{"formula": "PdPt2Te3Se3", "sg": "R3, rhombohedral", "xc": "PET-OMAD-S (machine-learned potential)", "remark": "doubtful: it includes the strain energy of another functional's geometry", "energy of formation [eV per atom]": -0.36}
{"formula": "Co4HfGa3 intermetallic", "sg": "Im-3m, cubic", "xc": "RPA@PBEsol", "remark": "doubtful: it includes the strain energy of another functional's geometry", "energy of formation [eV per atom]": -0.27}
{"formula": "Sr2MnMgO2Se2", "sg": "Cm, monoclinic", "xc": "DFT (PBEsol)", "energy of formation [eV per atom]": -1.92}
{"formula": "BaNbNO2", "sg": "P4mm, tetragonal", "xc": "RPA@r2SCAN", "energy of formation [eV per atom]": -2.44}
{"formula": "half-Heusler TaFeSb", "sg": "F-43m, cubic", "xc": "MS1", "energy of formation [eV per atom]": -0.28}
{"formula": "PdTeSe4", "sg": "P2/m, monoclinic", "xc": "HSE06 hybrid DFT", "energy of formation [eV per atom]": -0.10}
{"formula": "BaSiCl5F", "sg": "I4mm, tetragonal", "xc": "DFT (PBEsol)", "energy of formation [eV per atom]": -1.89}
{"formula": "H2AlCoO4", "sg": "Cm", "xc": "RPA@r2SCAN", "energy of formation [eV per atom]": -1.81}
{"formula": "Nb3IrPt2", "sg": "P4/mmm", "xc": "DFT-LDA", "energy of formation [eV per atom]": -0.66}
{"formula": "tungsten molybdenum carbide (WMoC2)", "sg": "Pmm2, orthorhombic", "xc": "r2SCAN+SOC", "energy of formation [eV per atom]": -0.21}
{"formula": "PbSiO4", "sg": "Cmmm, orthorhombic", "xc": "DFT-LDA", "energy of formation [eV per atom]": -1.92}
{"formula": "YCo2Ni2Sn", "sg": "Cmmm", "xc": "HSE06 hybrid DFT", "energy of formation [eV per atom]": -0.37}
{"formula": "MnZnGa intermetallic", "sg": "P4/nmm, tetragonal", "xc": "DFT (PBEsol)", "energy of formation [eV per atom]": 0.01}
{"formula": "indium gallium nitride (InGa4N5)", "sg": "R3m, rhombohedral", "xc": "HSE06 hybrid DFT", "energy of formation [eV per atom]": -0.37}
{"formula": "L12 ScRh3", "xc": "r2SCAN meta-GGA", "energy of formation [eV per atom]": -0.66, "observed": "formation enthalpy = -206.8 kJ/mol (powder, direct synthesis calorimetry)"}
{"formula": "chromium silver selenide (CrAg3Se4)", "sg": "P-43m, cubic", "xc": "BLYP", "remark": "doubtful: it includes the strain energy of another functional's geometry", "energy of formation [eV per atom]": -0.24}